Calculated properties

crystal  space group  system  lab value  method  result
In6Se7  P21/m  neutral In vacancy  -  r2SCAN+rVV10  change in net magnetic moment per vacancy 0.00 μ_B
RaSrAuSi3  Fmmm  (012) surface  -  r2SCAN meta-GGA  surface energy 0.72 J/m²
Mo2Ba3O9  R-3c, rhombohedral  -  -  r2SCAN meta-GGA  heat of formation -2.79 eV per atom
GaMg2AgS4  I-42m, tetragonal  -  -  r2SCAN meta-GGA  cell volume per atom 22.1 Å³/atom
Mn3Ta2Si  P63/mmc, hexagonal  -  -  r2SCAN, by a search for non-collinear orders  total magnetization from a noncollinear calculation 0.00 μB per formula unit
Mg3CdSe4  P-43m  -  -  r2SCAN+rVV10  ρ 3.91 g/cm³; decomposition energy ΔEd (compound minus competing phases) 19 meV per atom; cohesive energy per atom 3.47 eV per atom
Zr3O3N2  Cmcm, orthorhombic  point defect V_N  -  r2SCAN, against HSE06's band edges  energy separation between the deepest defect level and the nearest band edge 1.90 eV
RhOsSc2(110) surface  Fm-3m, cubic  -  -  r2SCAN meta-GGA  electron work function 4.14 eV
Zn2Cu9Sr  I41/amd, tetragonal  -  -  r2SCAN meta-GGA  magnetic moment 0.00 μ_B/atom
ZnGe15Si16S48  P1, triclinic  -  -  r2SCAN+D4  incompressibility 19 GPa
Ca3MgO4  Cmmm  Fe on Ca's site  -  the study of a defect in HSE06 (with r2SCAN's lattice and size correction)  HSE06 donor charge transition level below the conduction band minimum 3.10 eV; defect acceptor charge transition level (CTL) relative to EV from the HSE06 hybrid functional 5.07 eV; HSE06 energy separation between the deepest defect level and the nearest band edge 2.54 eV
Ba2Hf7O16  R-3  -  -  r2SCAN meta-GGA  magnetic moment 0.00 μ_B/atom
α-BaSnP2O8  -  -  volume 14.13 Å³/atom (293 K, diffraction)  HSE06 hybrid DFT  cell volume per atom 14.4 Å³/atom
Li3MnI6O18  P-1, triclinic  -  -  r2SCAN meta-GGA  heat of formation -0.80 eV per atom
AlTh2(211) surface  I4/mcm, tetragonal  -  -  r2SCAN meta-GGA  electron work function 3.48 eV
β-TaBiO4  -  -  -  an optimally tuned hybrid (PBE-based)  optimally tuned αSR 22.7 %; quadratic spread of the Wannier function used to tune the functional 1.15 Å²